Computed values

compound  symmetry  case  theory  remark  result  measured
Ca2La2Rh  P4/mmm  -  PBEsol+DMFT  -  largest lasting moment of a d shell in the paramagnet 0.033 μB; largest instantaneous moment of a d shell 1.127 μB; mass enhancement of the quasiparticles 1.005  -
Sc2AgAl  P4/mmm  on the lattice of Sc2CuAl  HSE06  -  lowest optical phonon at the zone centre (negative if imaginary) 132.7 cm⁻¹  -
intermetallic Cr2W  Fmmm, #69  -  HSE06  -  volume 12.8 Å³/atom  -
MgGeP2O8  C2/m  +2% uniaxial strain along [001]  r2SCAN  -  lowest optical phonon at the zone centre (negative if imaginary) 136.5 cm⁻¹; mean electronic relative permittivity 2.884; long-wavelength refractive index (mean over directions) 1.698  -
In3GaP3Sb  Pm  -  BEEF-vdW  -  energy of formation -0.16 eV/atom  -
CsKPbF6  P3m1  -  SevenNet-0 (machine-learned potential)  -  volume 19.9 Å³/atom  -
AgGa3As2Se2  P-4m2, #115  -  r2SCAN  -  theoretical smallest direct gap 0.448 eV  -
MoB  I41/amd  +0.8% biaxial strain in the (100) plane  HSE06  -  density of states within about 0.2 eV of the Fermi level 0.261 states/eV per atom; energy relative to the unstrained cell 2.776 meV/atom; mean in-plane stress, positive in tension 5.465 GPa  -
ordered Cu2Al0.5Ga0.5S3  Cm, #8  +2.4% biaxial strain in the (001) plane, other dimensions held  r²SCAN+D4  -  density of states within about 0.4 eV of the Fermi level 0.540 states/eV per atom; energy relative to the unstrained cell 12.57 meV/atom; mean in-plane stress, positive in tension 4.448 GPa  -
Sr2GeO4  I4/mmm  +1.5% biaxial strain in the (001) plane, other dimensions held  HSE06  -  theoretical band gap 4.28 eV  -
CdAlPSe  R3m, #160  -  LDA  -  theoretical smallest direct gap 1.427 eV  -
rubidium scandium telluride RbScTe2  P6_3/mmc, #194  -  PET-MAD-S 1.6 (machine-learned potential)  without LO-TO splitting  top optical phonon 256 cm-1  -
intermetallic Rh3NiAl4  P4/mmm, #123  -  MACE-MPA-0 (machine-learned potential)  -  volume 13.2 Å³/atom  -
CdI2-type SiS2  -  +0.5% uniaxial strain along [11-20]  r²SCAN+D3(BJ)  -  volume 18.1 Å³/atom  unstrained SiS2 (I-42d): volume 21.34 Å³/atom (diffraction)
ZnAl2Te4  Fd-3m  -  DD-PBE0  -  theoretical smallest direct gap 1.219 eV  -
MgZn3Se2Te2  P3m1  -2.4% biaxial strain in the (0001) plane  GW (G0W0@r²SCAN)  -  theoretical band gap 1.98 eV  -
barium lanthanum zirconium oxide BaLa2ZrO6  R3, #146  -  mBEEF  -  theoretical band gap 4.79 eV  -
argutite (GeO2)  -  -  LDA  -  static permittivity 13.3  static permittivity 14.5 (single crystal, in the basal plane, infrared reflectance)
ruthenium boride RuB2  Pmmn, #59  +1% biaxial strain in the (010) plane  r2SCAN  -  volume 9.1 Å³/atom  unstrained RuB2 (Pmmn): volume 8.97 Å³/atom (diffraction)
MgSO4  Cmcm  -  r²SCAN50  -  theoretical band gap 11.56 eV  -
r-BN  R3m  +2% biaxial strain in the (0001) plane, other dimensions held  LDA  -  lowest optical phonon at the zone centre (negative if imaginary) 734.3 cm⁻¹  -
CuAu-ordered Ga0.5Al0.5N  P-4m2, #115  at 3 GPa  HSE06  -  theoretical smallest direct gap 4.295 eV  -
intermetallic Fe2Ni2Al  R-3m, #166  -  r2SCAN  without LO-TO splitting  top optical phonon 346 cm-1  -
N2SeS2O2  C2/c, #15  at 2 GPa  rVV10  without LO-TO splitting  top optical phonon 1118 cm-1  -